Computed values

- triclinic Ba$_2$PbO$_3$ [P$\bar{1}$, #2]: HSE06 hybrid DFT calculated least direct gap 3.67 eV, density 6.43 g/cm³, energy above competing phases 40 meV/atom
- monoclinic CuMnGaS$_3$ [Cm, #8]: HSE06 hybrid DFT calculated least direct gap 2.06 eV
- orthorhombic Ge$_2$SeS [Pmc2$_1$, #26]: HSE06 hybrid DFT calculated least direct gap 1.61 eV [experimental value: Ge2SeS (alloy, Pnma): smallest direct gap = 1.38 eV (polarised absorption and photoreflectance)]
- monoclinic BiMo$_2$O$_7$(O$_3$) [P2$_1$/m, #11]: HSE06 hybrid DFT calculated least direct gap 3.46 eV
- tetradymite Bi$_2$Te$_2$S: HSE06 hybrid DFT calculated least direct gap 0.66 eV, calculated band gap with spin-orbit coupling 0.31 eV [experimental value: band gap = 0.22 eV (polycrystal, from the Seebeck coefficient against temperature)]
- tetragonal Mg$_2$CoH$_5$ [I4mm, #107]: HSE06 hybrid DFT calculated least direct gap 2.66 eV
- orthorhombic SiNF [Pmn2$_1$, #31]: HSE06 hybrid DFT calculated least direct gap 6.86 eV
- monoclinic Li$_2$TeS$_3$ [P2$_1$/c, #14]: HSE06 hybrid DFT calculated least direct gap 1.84 eV, calculated band gap with spin-orbit coupling 1.78 eV [experimental value: band gap = 1.95 eV (powder, diffuse reflectance), optical gap = 1.95 eV (at an unstated temperature, from the optical absorption spectrum)]
- tetragonal Ba$_2$CuScO$_4$ [P4/mmm, #123]: HSE06 hybrid DFT calculated least direct gap 3.53 eV, calculated band gap with spin-orbit coupling 3.40 eV
- monoclinic BiSb$_3$Se$_6$ [P2$_1$/m, #11]: HSE06 hybrid DFT calculated least direct gap 1.08 eV
- Rb2PbS2 [P21/c]: r²SCANh calculated least direct gap 2.43 eV, calculated band gap with spin-orbit coupling 2.25 eV, density 4.09 g/cm³, energy above competing phases 5 meV/atom
- cubic GeTe: HSE06 hybrid DFT calculated least direct gap 0.42 eV